| formula | space group | system | experimental value | functional | remark | result |
|---|---|---|---|---|---|---|
| In6AlGaP2Sb6 | Imm2 | - | - | MS2 | doubtful: it includes the strain energy of another functional's geometry | heat of formation -0.11 eV/atom |
| W2MoSi6 | C2/m | - | - | PBE | - | unit-cell edge length a 12.04 Å; b lattice parameter 4.561 Å; unit cell dimension c 4.545 Å; ρ_calc 8.559 g/cc; mean nearest-neighbour distance 2.605 Å; conventional-cell β 100.7 ° |
| rhombohedral Th2Sn3Bi3 | R-3m, rhombohedral | Al_Sn, 1 out of 12 | - | r2SCAN | - | unit-cell edge length a 6.836 Å; unit cell dimension c 16.79 Å; mean dopant–neighbour distance over the 12 closest atoms 3.373 Å; change in cell volume per atom -0.689 % |
| monoclinic Ni2GeSi (100) | P21, monoclinic | 4.6 Å thin film | - | r2SCAN | - | electronic DOS in a window of about ±0.2 eV centered on the Fermi energy 0.383 states/eV per atom |
| full-Heusler NbFe2Al | Fm-3m | - | - | PBEsol | doubtful: it includes the strain energy of another functional's geometry | heat of formation -0.43 eV/atom |
| orthorhombic RhIrO4 (010) | Cmmm, orthorhombic | 6.4 Å thin film | - | PBE | - | electronic DOS in a window of about ±0.2 eV centered on the Fermi energy 0.682 states/eV per atom |
| α-Ta2C (11-20) | - | 4.6 Å thin film | - | PBEsol | - | mean nearest-neighbour distance 2.099 Å; film thickness t from the outermost nuclear positions 3.006 Å; shortest interatomic distance 2.070 Å |
| willemite-II Si3N4 | - | O_N, dopant: O, 6.25% | - | LAK | doubtful | total spin magnetic moment of the cell 0.359 Bohr magnetons; maximum local spin moment 0.026 Bohr magnetons |
| Ta2NbSi6 | C222 | (001) surface, 13.1 Å film | - | PBEsol | - | E_surf 2.65 J/m2 |
| monoclinic CoAl (001) | C2/m, monoclinic | 3.9 Å thin film | - | r2SCAN | doubtful | work function 4.50 eV |
| spinel CdAl2O4 | Fd-3m | - | formation enthalpy = -1917 kJ/mol (298 K, Kubaschewski's thermochemical tables) | LDA | doubtful: it includes the strain energy of another functional's geometry | heat of formation -2.71 eV/atom |
| rhombohedral Hf8C5 | R-3m, rhombohedral | - | - | PBEsol | - | electronic DOS in a window of about ±0.4 eV centered on the Fermi energy 0.398 states/eV per atom |